DFT results

BiAs₇S₁₂ (Pm) (ε_biax = -1.6% in the (010) plane) was studied in HSE06+D3(BJ), where its calculated electronic band gap equals 1.53 eV. CH₃F₂NOS (P-1) (at p = 1 GPa) was studied in HSE06+D3(BJ), where its electron effective mass m* equals 1.03 m_0. Ba₂AlSnP (P2₁/m) was studied in PET-OMat-S (machine-learned potential), where its volume equals 35.8 Å^3/atom. CoGe2 (I4/mcm) was studied in PBEsol, where its elastic stiffness constant C33 equals 283.5 GPa, its elastic stiffness constant C44 equals 53.14 GPa, its ν (Hill average) equals 0.282, its longitudinal sound speed in the polycrystalline material equals 5.581 km/s, its polycrystalline shear wave velocity equals 3.076 km/s and its Debye temperature derived from elastic moduli equals 428.2 K. Within HSE06, LiHfIrGe (F-43m) is found to have an electron effective mass m* of 0.82 m_0. Within HSE06, Cd2LaNi (Cmcm) is found to have a calculated electronic band gap of 0.00 eV. ordered FeCoSi₀.₂₅Ge₀.₇₅ (Cm) was studied in PET-OMat-S (machine-learned potential), where its volume equals 11.7 Å^3/atom. Within LDA (VWN), UFe₂Si₂ (I4/mmm) (+2.25% equibiaxial strain in (001), other strain components zero) is found to have an electronic density of states near the Fermi level (within about 0.2 eV) of 0.899 states/eV per atom, an electron spin polarization in an energy window around E_F of -1.81 % and a maximum atom-resolved spin moment of 0.326 μB. HfV₂SnS₈ (P2/m) (without spin polarization) was studied in rVV10, where its volume equals 20.6 Å^3/atom. Within r2SCAN, Zn₄P₆N₁₂S (I-43m) (under uniaxial strain of -4.5% in the [111] direction, other dimensions fixed) is found to have a calculated electronic band gap of 5.03 eV. Pb₂ScO₃F (P4/nmm) was studied in HSE06, where its ρ_calc equals 7.973 g cm⁻³, its mean NN distance equals 2.180 angstrom and its a equals 4.093 angstrom. Within r2SCAN, LuFeGe₂ (Cmcm) is found to have a volume of 17.2 Å^3/atom. ordered Ba₀.₅Sr₀.₅BF₅ (Imm2) was studied in HSE06, where its ΔE_f equals -3.49 eV atom⁻¹. CuBS₂ (I-42d) was studied in HSE06, where its calculated E_g^dir equals 2.769 eV. Measurements on it find an optical gap of 3.61 eV (at an unstated temperature, by diffuse reflectance, on a powder). Within r2SCAN, MnNF (Pmn2₁) (at p = 8 GPa) is found to have an a of 2.839 angstrom, a length of lattice vector b of 4.724 angstrom, a c-axis length of 4.255 angstrom, a ρ_calc of 5.117 g cm⁻³, a mean NN distance of 1.877 angstrom and a minimum first-shell distance around N of 1.808 angstrom. Au₂MgGeS₄ (Pmn2₁) was studied in r2SCAN, where its ρ_calc equals 5.703 g cm⁻³, its mean NN distance equals 2.284 angstrom, its a equals 7.776 angstrom, its length of lattice vector b equals 7.201 angstrom, its c-axis length equals 6.439 angstrom and its mean bond length between the Mg site and its 4 nearest neighbours equals 2.532 angstrom.